* Sn2Si2CGe3 in Amm2, uniaxial [001] strain of -3%: r2SCAN (remark: doubtful: the k-mesh, or the interpolation on it, may be too coarse) electronic density of states near the Fermi level (within about 0.2 eV) 0.122 states/eV per atom
* Cu2GaScS4 in I-42m: MACE-MPA-0 (machine-learned potential) volume per atom 20 Å³/atom
* TaNbInC in P-6m2: HSE03 electronic density of states near the Fermi level (within about 0.2 eV) 0.362 states/eV per atom
* YLaAl4 in F-43m: SOGGA frequency of the lowest Γ-point optical mode (negative values denote imaginary frequencies) 134.4 cm⁻¹
* YFCl2 in P6_3/mmc: rVV10 E_f -3.1 eV atom⁻¹
* V2TaSn in Cmcm: MACE-MPA-0 (machine-learned potential) K0 160 GPa
* Na2O in P4_2/mnm: r2SCAN E_f -1.3 eV atom⁻¹ [experimental value: Na2O (α, cubic): formation enthalpy -418 kJ/mol (298 K)]
* 3R-ScCuO2: DD-r2SCANH calculated direct gap Eg,dir 3.901 eV [experimental value: optical gap 3.88 eV (3-layer polytype, powder, UV-vis absorption spectra)]
* La2YNi2 in Cmmm: r2SCAN E_f -0.2 eV atom⁻¹
* Li2PtO2 in Immm: B3PW91 calculated direct gap Eg,dir 4.077 eV
* Mg2ScPd3 in P4/mmm, uniaxial [110] strain of +1.5%: r2SCAN electronic density of states near the Fermi level (within about 0.2 eV) 0.446 states/eV per atom, strain energy 1.662 meV atom⁻¹, uniaxial stress (tension positive) 1.790 GPa
* SnGeTe2 in Cm: vdW-DF-cx volume per atom 30 Å³/atom
* KNa2BiBr6 in R3: PBEsol (remark: without LO-TO splitting) highest optical phonon frequency at Γ 164 cm⁻¹
* BaPbS2 in Pm: PBEsol+D3 (remark: doubtful) hole effective mass (harmonic mean over directions) 0.227 m₀
* In2Al3As2Sb3 in R3m, -4.5% (0001) biaxial strain: PBEsol volume per atom 27 Å³/atom
* Rh3Ir in Pm-3m, uniaxial [001] strain of -3%: SCAN electronic density of states near the Fermi level (within about 0.2 eV) 1.165 states/eV per atom, Fermi velocity averaged over the Fermi surface 5.340 10⁵ m/s
* W2CrSi2C5 in P3m1: SevenNet-l3i5 (machine-learned potential) (remark: without LO-TO splitting) highest optical phonon frequency at Γ 964 cm⁻¹
* CuAg2Al in I4/mmm: r2SCAN mass per unit volume 8.404 g/cm3, average nearest-neighbor distance ⟨dNN⟩ 2.766 angstrom, a-axis lattice constant 3.956 angstrom, unit cell dimension c 7.734 angstrom, avg. NN distance at the Al site (12 neighbors) 2.776 angstrom
* C15 TaV2, uniaxial [110] strain of -3%: PBEsol+DMFT highest long-lived on-site d-electron moment in the paramagnetic (PM) phase 0.218 Bohr magnetons, maximum short-time (τ = 0) d-shell moment 1.868 Bohr magnetons, mass enhancement factor 1.182
* K2NaIBr2 in Immm: PET-OMat-S (machine-learned potential) E_f -1.7 eV atom⁻¹
* MnRuAl in P4/nmm: PBEsol mass per unit volume 8.259 g/cm3, average nearest-neighbor distance ⟨dNN⟩ 2.479 angstrom, a-axis lattice constant 2.818 angstrom, unit cell dimension c 9.269 angstrom, avg. NN distance at the Ru site (8 neighbors) 2.601 angstrom
* VGe2I6 in C2/m: PBEsol+DMFT highest long-lived on-site d-electron moment in the paramagnetic (PM) phase 3.005 Bohr magnetons, maximum short-time (τ = 0) d-shell moment 3.092 Bohr magnetons
* WNbS2Te2 in Cm: r2SCAN+rVV10 calculated band gap 0.0 eV
* Ge2Sn3 in R3m, +4.5% (0001) biaxial strain: PET-OMAD-S (machine-learned potential) frequency of the lowest Γ-point optical mode (negative values denote imaginary frequencies) 27.24 cm⁻¹
* TiRu3 in P6_3/mmc, lattice parameters set to MoRu3 values: HSE06 (remark: without LO-TO splitting) highest optical phonon frequency at Γ 240 cm⁻¹
* CaGeF6 in R-3: PBEsol+D3 E_f -3.1 eV atom⁻¹
* Hf4S3Se3Te2 in P3m1: LDA electronic density of states near the Fermi level (within about 0.4 eV) 0.246 states/eV per atom
* BaAgSnSb in Cmcm: r2SCAN E_f -0.6 eV atom⁻¹
* Ti2W3C2N3 in P-6m2: SCAN E_f -0.6 eV atom⁻¹
* Y3Ru2In in P4/mmm: PBEsol (remark: without LO-TO splitting) highest optical phonon frequency at Γ 215 cm⁻¹
* AlGa2PAs2 in I-4m2: SevenNet-l3i5 (machine-learned potential) elastic modulus C44 43.66 GPa, Poisson's ratio (Hill) 0.284, theoretical Vickers hardness (Hv, empirical model) 5.085 GPa, isotropic aggregate VP 5.124 km/s, transverse sound velocity vt of the polycrystalline aggregate 2.814 km/s, Debye temperature ΘD from the average sound velocity 330.3 K
* LaLu2Cu in P4mm: r2SCAN a-axis lattice constant 3.491 angstrom, unit cell dimension c 8.746 angstrom, mass per unit volume 8.605 g/cm3, average nearest-neighbor distance ⟨dNN⟩ 3.102 angstrom, average distance from Cu to its 4 nearest neighbors 2.841 angstrom